According to hybrid DFT (HSE06), Hf2O6Ti (Cc) has a calculated band gap E_g of 4.9 eV.
At the hybrid DFT (HSE06) level, BiLuMg2O6 (P-1) shows a calculated band gap E_g of 3.2 eV.
According to DD-r²SCANH with spin-orbit coupling, O9Ta2Zn4 (P-3c1) has a calculated band gap E_g of 5.6 eV.
According to hybrid DFT (HSE06), BInMgO4 warwickite has a calculated band gap E_g of 4.5 eV.
At the HSE06+D3 level, Al2CsLiTe6Zn2 (C222_1) shows a calculated band gap E_g of 1.8 eV.
According to hybrid DFT (HSE06), Bi2CoIrSe2 (P2_1) has a calculated band gap E_g of 0.0 eV.
At the DFT (r2SCAN) level, BaSr2(O2)3 (C2/m) shows a calculated band gap E_g of 3.0 eV.
According to DD-r²SCANH with spin-orbit coupling, Cd3HgIn8Se16 (P-4) has a calculated band gap E_g of 1.9 eV.
According to GW (G₀W₀@HSE06), beryllium telluride (BeTe) (F-43m) (start: HSE06) has a calculated band gap E_g of 3.3 eV. Experimentally, it has a band gap of 2.7 eV (zincblende).
According to DFT (r2SCAN), Au2Bi3NiPb3 (P-62m) has a calculated band gap E_g of 0.0 eV.
At the r²SCANh level, BHfMg5Nb5O21 (Cc) shows a calculated band gap E_g of 4.1 eV.
According to DD-r²SCANH, Al4C4Si (P6_3mc) has a calculated band gap E_g of 2.2 eV. In the lab, it shows a band gap of 2.5 eV (hexagonal wurtzite-type Al4C4Si, phase modulated spectroscopic ellipsometry).
According to hybrid DFT (HSE06), Li17MnN6 (Pmm2) has a calculated band gap E_g of 0.0 eV.
According to DD-r²SCANH, C41Si39 (Pm) has a calculated band gap E_g of 3.4 eV.
At the hybrid DFT (HSE06) level, silver bismuthate (AgBiO3) (R-3) shows a calculated band gap E_g of 0.5 eV. Measurements on it find an optical gap of 0.87 eV (diffuse reflectance).
At the hybrid DFT (HSE06) level, Cs2MgSi4Te8 (I-42m) shows a calculated band gap E_g of 2.3 eV.